Benchmark for TbPtGe (Pnma)

Volume. Calculations give 19.82 Å³/atom with DFT-PBE and 19.44 Å³/atom with DFT-r2SCAN. Experiment gives 18.98 Å³/atom (diffraction).